Simulation summary

Ti2Mo5Co (space group Pmmm), +3% uniaxial strain along [100] by HSE06 -> electronic density of states near the Fermi level (within about 0.2 eV) 0.557 states/eV per atom, spin polarization ratio near the Fermi energy 19.87 %, largest on-site spin moment 1.817 μB
Ru3RhPt2 (space group P3m1) by r²SCAN -> lattice parameter a 2.717 Å, lattice constant c 13.31 Å, D_calc 15.54 g cm⁻³, avg. NN distance r_NN 2.648 Å
AcInOS2 (space group P4/nmm) by HSE06 -> calculated band gap E_g 2.53 eV
ZrIr2SiGe (space group I4mm) by PBEsol -> calculated band gap E_g 0.00 eV
alpha-stannous selenide, +1.2% shear, axes [100] and [010] by rev-vdW-DF2 -> calculated band gap E_g 0.52 eV; vs measured: unstrained SnSe (orthorhombic GeS type, Pnma): band gap 0.9 eV
BaRhIrSn2 (space group I-4m2) by PBEsol -> elastic stiffness coefficient c33 93.21 GPa, elastic stiffness coefficient c44 45.47 GPa, Poisson's ratio (Hill) 0.280, longitudinal wave velocity of the polycrystalline aggregate 3.707 km/s, S-wave velocity of the polycrystalline material 2.048 km/s, Θ_D (elastic) 237.7 K
Zr4HgC2Bi (space group P-6m2) by SOGGA -> optical reflectance for 589 nm light 51.35 %, refractive index at 589 nm 2.564, extinction coefficient at 589 nm 2.894, refractive index at 193 nm 1.667, extinction coefficient at 193 nm 2.325
Ta2MoO8 (space group Cmm2), +0.8% (100) biaxial strain by r²SCAN (remark: doubtful: the k-points may have missed a band edge, or a crossing of bands) -> conduction-band effective mass 3.70 m₀
ZnY2SiN4 (space group I-42m) by PBEsol (remark: without LO-TO splitting) -> maximum zone-center phonon frequency (no LO-TO splitting) 748 cm-1
CuScTe2 (space group P-4m2) by RPA@r2SCAN (remark: doubtful: it includes the strain energy of another functional's geometry) -> formation energy -0.81 eV per atom
CoNi4Cu3 (space group Cmmm) by EAM (force field) (remark: without LO-TO splitting) -> maximum zone-center phonon frequency (no LO-TO splitting) 306 cm-1
ordered Cd0.125Zn0.875O (space group P3m1) by PBEsol -> mean atomic volume 12.3 Å³ per atom
Cd3SnSeTe3 (space group R3m) by r²SCAN -> formation energy -0.42 eV per atom
Cr2Pd3Pt3 (space group Fmmm) by PBEsol+DMFT (remark: not the ground state) -> calculated band gap E_g 0.00 eV
V6Ga2C (space group I4/mmm) by LDA -> mean atomic volume 12.2 Å³ per atom
SrZnO2 (space group R-3m), +2% biaxial strain in the (10-10) plane, other dimensions held by rigid-ion Morse (force field) (remark: doubtful: it relaxed to a cell whose proportions differ from the given one's by over 8%) -> E(ε) − E(0) 7.548 meV atom⁻¹, mean in-plane stress σ_∥ (positive = tensile) 2.936 GPa
Y2Co6Al3B (space group P-6m2), -1% uniaxial strain parallel to [0001] by HSE06 -> electronic density of states near the Fermi level (within about 0.4 eV) 0.299 states/eV per atom, largest on-site spin moment 1.783 μB
CdZn6Se7 (space group R3m) by mBJ -> conduction-band effective mass 0.19 m₀
Zr2VMnGe2 (space group P-4m2) by PBEsol (remark: doubtful) -> formation energy -0.67 eV per atom
copper indium ditelluride (CuInTe2) (space group Pmn2_1) by r2SCAN+D4 -> calculated band gap E_g 0.00 eV; vs measured: CuInTe2 (I-42d): band gap 1.0 eV
CoSnBi (space group R-3m) by rVV10 -> electronic density of states near the Fermi level (within about 0.2 eV) 0.730 states/eV per atom, VRH shear modulus G 22.66 GPa, polycrystalline Young's modulus (Hill) 60.50 GPa, elastic stiffness coefficient c11 108.0 GPa, elastic stiffness coefficient c12 56.90 GPa, elastic stiffness coefficient c13 50.19 GPa
Hf3Al (space group Pm-3n) by HSE06 -> mean atomic volume 20.8 Å³ per atom
Ca2MgO3 (space group P-3m1) by rigid-ion Morse (force field) -> frequency of the lowest Γ-point optical mode (negative values denote imaginary frequencies) 158.8 cm-1
Ba2ZrS2Te2 (space group I4/mmm), -1.5% uniaxial strain parallel to [001] by HSE06 -> mean transverse strain ε_trans 0.199 %